Calculated properties

At the DFT-PBE level, Ge2SiN4 (P21/m) shows a mean atomic volume of 12 Å^3/atom.
According to revTPSS, SnSi2C3 (P3m1) has a mean atomic volume of 13 Å^3/atom.
According to DFT-PBE, Ca1 O3 Ti1 (No. 99) has a mean atomic volume of 13 Å^3/atom. Experimentally, Ca1 O3 Ti1 (Pnma) has a volume of 11.17 Å³/atom (diffraction).
At the GFN1-xTB (tight binding) level, alpha-GaN shows a mean atomic volume of 13 Å^3/atom. In experiments on it, the volume is 11.52 Å³/atom (diffraction).
According to DFT-PBEsol, O9 Pb3 Si1 Ti2 (No. 123) has a mean atomic volume of 11 Å^3/atom.
According to DFT-PBE, B1 In1 P1 Sb1 (No. 160) has a mean atomic volume of 22 Å^3/atom.
According to DFT-PBE, MoSi2-type Hf2Cu has a mean atomic volume of 19 Å^3/atom. In the lab, it shows a volume of 18.64 Å³/atom (diffraction).
According to DFT-PBE, ordered Sn0.2Si0.8 (No. 12) has a mean atomic volume of 22 Å^3/atom.